crystal & symmetry & system & experiment & functional & remark & result \\
\hline
FeCo5Ni2 & I4/mmm & (100) surface, 3.5 Å film & - & DFT-HSE06 & doubtful: the cells may be in different spin or electronic states, so their differences needn't come from the stated change & electronic density of states near the Fermi level (within about 0.2 eV) 0.154 states/eV per atom; spin polarization around the Fermi energy 9.80 % \\
Zn2Mo3O8 & P63mc & - & band gap 1.75 eV (polar hexagonal A2Mo3O8 (kamiokite type), single crystal, optical transmittance) & HSEsol & doubtful: a label or description may not fit the structure that was computed & calculated max. energy gap near EF 1.673 eV; calculated HOMO-LUMO gap 1.673 eV \\
theta-MnN & I4/mmm & V substituting for Mn, 1 in 16 & - & MACE-MPA-0 (machine-learned potential) & - & substitution energy -1.3 eV \\
SiTe & C2, monoclinic & two-dimensional (2D) nanosheet, 1L nanosheet & - & rVV10 & - & ionization potential 4.4 eV \\
Al2Ga3Sb3Se3 & Pmm2, orthorhombic & - & - & DFT-r2SCAN & - & average distance from Ga to its 4 nearest neighbors 2.559 Å \\
gold tin antimonide (AuSn4Sb) & C2/c, monoclinic & (001) facet, 11.8 Å slab & - & HISS & - & calculated electronic band gap 0.0 eV \\
Mg4NbPd5 & P4/mmm & (110) surface, 8.3 Å film & - & HSEsol & - & electronic density of states near the Fermi level (within about 0.2 eV) 0.423 states/eV per atom \\
intermetallic Hf8Sn & I4/mmm, tetragonal & (100) facet, 9.5 Å slab & - & DFT-HSE06 & - & work function φ 3.5 eV \\